Calculated properties

r2SCAN+rVV10 run on Sb₂Se₂S (Pnma) finished: volume = 26.4 Å³/atom
r2SCAN+rVV10 run on HfSnSe₃ (Pnma) finished: volume = 26.8 Å³/atom
DFT-r2SCAN run on Dy₂O₂Te (I4/mmm) finished: volume = 19.0 Å³/atom; vs observed: volume = 19.09 Å³/atom (diffraction)
DFT-r2SCAN run on TcSb₂ (Pnnm) finished: volume = 22.4 Å³/atom
DFT-r2SCAN run on NbCuGe (P4/nmm) finished: volume = 14.7 Å³/atom
DFT-r2SCAN run on Cd₂GeS₄ (I-42m) finished: volume = 25.4 Å³/atom
DFT-r2SCAN run on Sc₂WC₂ (C2/c) finished: volume = 14.0 Å³/atom
DFT-r2SCAN run on Cu₂MgGeSe₄ (I-42m) finished: volume = 22.6 Å³/atom
rev-vdW-DF2 run on HfSBr (Pmmn) finished: volume = 23.4 Å³/atom
DFT-HSE06 run on InP3O9 (Cc) finished: volume = 13.6 Å³/atom; vs observed: volume = 13.12 Å³/atom (diffraction)
r2SCAN+rVV10 run on Dy₂CdTe₄ (Fd-3m) finished: volume = 34.9 Å³/atom
r2SCAN+rVV10 run on stannite Cu2ZnGeS4 (I-42m) finished: volume = 18.3 Å³/atom
r2SCAN+rVV10 run on Cu₂ZnSiTe₃S (P1) finished: volume = 23.8 Å³/atom
DFT-r2SCAN run on ScCo3B2 (P6/mmm) finished: volume = 10.1 Å³/atom; vs observed: volume = 10.27 Å³/atom (diffraction)
DFT-r2SCAN run on Mn2AlCr3S8 (R-3m) finished: volume = 18.5 Å³/atom
DFT-r2SCAN run on LiHg₂ (I4/mmm) finished: volume = 20.4 Å³/atom
r2SCAN+U run on MnSn₂O₆ (P4₂/mnm) finished: volume = 11.1 Å³/atom
DFT-PBEsol run on LaNiSi2 (Cmcm) finished: volume = 17.5 Å³/atom
r2SCAN+rVV10 run on La₅Te₄Br (R-3m) finished: volume = 32.6 Å³/atom
DFT-r2SCAN run on La₃NS₃ (Pnma) finished: volume = 24.3 Å³/atom
DFT-r2SCAN run on WBe2 (Fd-3m) finished: volume = 10.4 Å³/atom
DFT-r2SCAN run on Ti₂Sn₃ (P4/m) finished: volume = 20.8 Å³/atom
DFT-r2SCAN run on WRh₅ (P-62m) finished: volume = 13.9 Å³/atom
r2SCAN+rVV10 run on CdGa2Se4 (I4/m) finished: volume = 25.5 Å³/atom; vs observed: CdGa2Se4 (I-4): volume = 25.28 Å³/atom (diffraction)